DFT results

Calculations on rhombohedral Na2LiMoO3F3 [R3] with PBEsol0 yield a volume of 12.1 Å³ per atom.
Calculations on orthorhombic Hf3TiO8 [Immm] with GGA-PBEsol yield a volume of 11.9 Å³ per atom.
With MACE-MPA-0 (machine-learned potential), we obtain for orthorhombic MgSc6Cu5 [Cmmm] a volume of 18.1 Å³ per atom.
With HSE, we obtain for triclinic KRbAl2As2O [P-1] a volume of 23.7 Å³ per atom.
Calculations on CeGaO3 [Pnma] with r²SCAN yield a volume of 11.7 Å³ per atom.
With GGA-PBEsol, we obtain for tetragonal SrZn2Ge2 [P4/nmm] a volume of 19.7 Å³ per atom.
Calculations on rhombohedral W4C3 [R-3m] with GGA-PBEsol yield a volume of 11.1 Å³ per atom.
With r²SCAN, we obtain for orthorhombic La4RuCu2Au [Pmm2] a volume of 25.5 Å³ per atom.
Calculations on monoclinic Ga2Al3O8 [C2/m] with r2SCAN+D3(BJ) yield a volume of 9.6 Å³ per atom.
Calculations on tetragonal LaAg2Sn2 [I4/mmm] with r²SCAN yield a volume of 24.7 Å³ per atom.
Calculations on tetragonal Mn4Ir2Co4CuAuAl4 [I-42m] with PET-OMat-S (machine-learned potential) yield a volume of 13.0 Å³ per atom.
Calculations on triclinic Cu3Ag3O2 [P1] with GGA-PBEsol yield a volume of 12.7 Å³ per atom.
Calculations on tetragonal Ga2S2Se [I4_1md] with PET-OMat-S (machine-learned potential) yield a volume of 25.9 Å³ per atom.
Calculations on Hf3TiN4Se2 [Cm] with PET-OMat-S (machine-learned potential) yield a volume of 14.7 Å³ per atom.
With HSE, we obtain for monoclinic SrCaO6 [C2] a volume of 13.4 Å³ per atom.
Calculations on monoclinic CaNb2O6 [C2/m] with GGA-PBEsol yield a volume of 13.6 Å³ per atom. Experiment gives CaNb2O6 (Pbcn) a volume of 12.41 Å³/atom (diffraction).
With r²SCAN, we obtain for monoclinic Cr2Hf2C3 [C2/m] a volume of 11.6 Å³ per atom.
Calculations on AlGa4NP4 [P1] with MACE-MPA-0+D3(BJ) (machine-learned potential) yield a volume of 18.0 Å³ per atom.
Calculations on Mg2RhSi [P63/mmc] with r2SCAN+rVV10 yield a volume of 16.6 Å³ per atom.
With r²SCAN, we obtain for monoclinic YScCu2O4 [C2/m] a volume of 14.1 Å³ per atom.
Calculations on tetragonal LaAuAl3Ga3 [P4mm] with PET-OMAD-S (machine-learned potential) yield a volume of 19.4 Å³ per atom.
Calculations on Sc2HfZr3Zn6 [I4mm] with PET-MAD-S 1.6 (machine-learned potential) yield a volume of 18.3 Å³ per atom.
With Stillinger-Weber (force field), we obtain for monoclinic Zn3HgSe4 [Cm] a volume of 24.0 Å³ per atom.
With GGA-PBEsol, we obtain for Ir7Rh3 [C2/m] a volume of 13.9 Å³ per atom.
Calculations on AuAsTe4 [C2/m] with PET-OMat-S (machine-learned potential) yield a volume of 27.8 Å³ per atom.
Calculations on orthorhombic Mn3Ir3Co3Pb2Si [Imm2] with GGA-PBEsol yield a volume of 14.0 Å³ per atom.
With GGA-PBEsol, we obtain for PtNiGe2 [P21/m] a volume of 14.7 Å³ per atom.
Calculations on orthorhombic Ba2Cu2SO3 [Fmmm] with HSE12s yield a volume of 17.5 Å³ per atom.
With PET-MAD-S 1.6 (machine-learned potential), we obtain for orthorhombic Sr3ZnIn [Cmcm] a volume of 36.5 Å³ per atom.
Calculations on orthorhombic Ag3GeTe4 [Pmn2_1] with PET-OMAD-S (machine-learned potential) yield a volume of 30.2 Å³ per atom.
With PET-OMat-S (machine-learned potential), we obtain for tetragonal Ta3Mo2Fe [P4/mmm] a volume of 16.1 Å³ per atom.
Calculations on monoclinic Hf3WPd4Si4 [Pm] with SevenNet-0 (machine-learned potential) yield a volume of 15.8 Å³ per atom.